Simulation summary

We ran GFN1-xTB (tight binding) on R8 germanium and found that its longitudinal sound speed in the polycrystalline material is 4.431 km/s, its transverse sound velocity v<sub>t</sub> of the polycrystalline aggregate is 2.526 km/s and its Debye temperature from elastic constants is 296.4 K. As measured, Ge (Fd-3m) has a longitudinal speed of sound of 5.41 km/s and a transverse speed of sound of 3.1 km/s (293 K). As measured, Ge (diamond, Fd-3m) has a Debye temperature of 370 K (0 K).
We ran r2SCAN on monoclinic HfO2 (P21/c) and found that its cell volume per atom is 11.5 Å³/atom. In the lab, it shows a volume of 11.53 Å³/atom (diffraction).
When Ag2CuSn (P21/m) is calculated with PBE (remark: doubtful: the k-mesh, or the interpolation on it, may be too coarse), the DOS within ~0.2 eV of E<sub>F</sub> is 0.262 states/eV per atom.
We ran PBE+D3(BJ) on SnPtS2Se2 (C2/m) and found that its formation enthalpy is -0.46 eV/atom.
We ran PBE on NiHf<sub>2</sub> (Fm-3m) and found that its cell volume per atom is 19.7 Å³/atom. In the lab, NiHf2 (I4/mcm) shows a volume of 17.95 Å³/atom (diffraction).
When LiHV2O6 (R3) is calculated with PBEsol, the cell volume per atom is 9.3 Å³/atom.
We ran r2SCAN on HfTaSi<sub>2</sub> (Pmmm) (remark: doubtful: it includes the strain energy of another functional's geometry) and found that its formation enthalpy is -0.32 eV/atom.
When α-LiSiNO is calculated with HSE06@PBE, the calculated direct band gap is 7.069 eV.
We ran r2SCAN on ordered Sn<sub>0.25</sub>Ge<sub>0.75</sub>Te (C2/m) (-3.6% [100] uniaxial strain, lateral dimensions fixed) and found that its avg. NN distance r<sub>NN</sub> is 2.949 Å, its shortest bond length from Ge to its first coordination sphere is 2.919 Å and its distance from germanium to the furthest atom in its first coordination sphere is 3.061 Å.
When ordered Ta<sub>0.5</sub>Nb<sub>0.5</sub>Sb (Imm2) is calculated with MACE-MPA-0 (machine-learned potential) (remark: without LO-TO splitting), the highest phonon wavenumber at q = 0 (without LO–TO splitting) is 211 cm⁻¹.
We ran PBE+D3(BJ) on ordered PtS<sub>1.5</sub>Se<sub>0.5</sub> (P3m1) (remark: doubtful: the gap is so narrow that the bands may be inverted) and found that its electron band mass is 0.27 mₑ.
We ran PBEsol on Ba<sub>3</sub>SnTi<sub>2</sub>O<sub>9</sub> (Cmmm) and found that its formation enthalpy is -2.91 eV/atom.
We ran PBEsol on an isolated sheet of VWS2Se2 (same cell size and shape as NbWS2Se2) (remark: doubtful: the average over energy may be far from the value at the Fermi level itself, and can even change the other way) and found that its DOS within ~0.2 eV of E<sub>F</sub> is 0.448 states/eV per atom.
When ZrTi3Si4 (Pmmm) is calculated with PBEsol, the DOS within ~0.2 eV of E<sub>F</sub> is 0.563 states/eV per atom.
When La<sub>2</sub>FeAlO<sub>6</sub> (C2/m) is calculated with LDA, the calculated band gap is 0.56 eV.
When NaLaHfTiO<sub>6</sub> (F-43m) is calculated with HSE06, the calculated band gap is 3.90 eV.